DFT results

formula; symmetry; observed; method; formation energy from the elements [eV/atom]
alpha-Cd3P2; P42/nmc; formation enthalpy -100.9 kJ/mol (298 K); DFT-r2SCAN; -0.15
tetragonal CeCu2Si2; I4/mmm; -; revTPSS; -0.62
hexagonal tungsten tetraboride; P6_3/mmc; -; RPBE; -0.23
Ca10Ge16B6O51; Pba2; -; RPBE; -2.04
vacancy-ordered double perovskite Rb2SnBr6; Fm-3m; -; HSE06, corrected for spin-orbit coupling; -1.32
δ-aluminium oxyhydroxide; Pmn2_1; AlO(OH) (boehmite, Cmcm): formation enthalpy -1000 kJ/mol (298 K); RPBE; -2.06
Zr5Sn3; P63/mcm; formation enthalpy -570 kJ/mol; BEEF-vdW, with its ensemble's spread; -0.53
ErPdBi; F-43m; -; BLYP; -0.93
tetragonal GdAg2; I4/mmm; -; rev-vdW-DF2; -0.31
monoclinic hexavanadium tridecaoxide; C2/m; formation enthalpy -1062 kcal/mol (298 K); DFT-PBE; -2.35
monoclinic Bi2CdS4; C2/m; -; r2SCAN+D3; -0.55
magnesium aluminate spinel; -; formation enthalpy -552.8 kcal/mol (spinel, 298 K); rev-vdW-DF2; -3.17
cubic ytterbium arsenide; Fm-3m; formation enthalpy -61.8 kcal/mol (NaCl structure); r2SCAN, corrected for spin-orbit coupling; -1.46
wurtzite-stannite copper cadmium germanium sulfide; Pmn2_1; -; r2SCANh; -0.56
orthorhombic BaSm2ZnO5; Pnma; -; DFT (LDA); -3.15
half-Heusler hafnium nickel tin; F-43m; -; DFT-PBEsol; -0.68
C40 NbSi2; P6222; formation enthalpy -32.1 kcal/mol (298 K); revTPSS; -0.71
Fe2VSn; Fm-3m; -; PET-OMATPES (a learned potential that was trained on r2SCAN), at its own relaxed structure and not DFT's; 0.05
Na3Si17; Fd-3m; -; DFT-HSE06; 0.03
monoclinic potassium disilicate; Cc; formation enthalpy -2508.7 kJ/mol (monoclinic, 298 K); DFT-HSE06; -2.61
rhodochrosite (manganese carbonate); R-3c; formation enthalpy -1.851 eV/atom (rhodochrosite, 298.15 K); BLYP; -1.46
cubic Ca4Al6WO16; I-43m; -; DFT-HSE06; -3.03
pyrite-type manganese ditelluride; -; formation enthalpy -30 kcal/mol (298 K); BLYP; -0.10
tetragonal LiBa4Ga5Se12; P-42_1c; -; DFT-PBE; -1.23